Simulation summary

According to DFT-LDA, tetragonal BeS₂Zn [P4̄m2] (remark: doubtful: it includes the strain energy of another functional's geometry) has a formation energy of -1.01 eV per atom.

At the optB86b-vdW level, orthorhombic O₄SiZn₂ [Pbam] (remark: doubtful: it includes the strain energy of another functional's geometry) shows a formation energy of -2.06 eV per atom. As measured, O4SiZn2 (R-3) has a formation enthalpy of -1643 kJ/mol (298 K, Kubaschewski's thermochemical tables).

According to r²SCAN, tetragonal Ge₂NbTi₃ [I4mm] has a formation energy of -0.61 eV per atom.

According to MACE-MPA-0 (machine-learned potential), rhombohedral Hg₄PbSe₂Te₃ [R3m] has a formation energy of -0.19 eV per atom.

According to r²SCAN, rhombohedral BiMg₂O₆Sb [R3̄] has a formation energy of -2.00 eV per atom.

At the WC level, cubic Ba₂H₆Os [Fm3̄m] shows a formation energy of -0.57 eV per atom.

At the revTPSS level, Al5P4As [Imm2] (remark: doubtful: it includes the strain energy of another functional's geometry) shows a formation energy of -0.56 eV per atom.

At the HSE level, Cu2HgSnTe3Se [Cm] shows a formation energy of -0.30 eV per atom.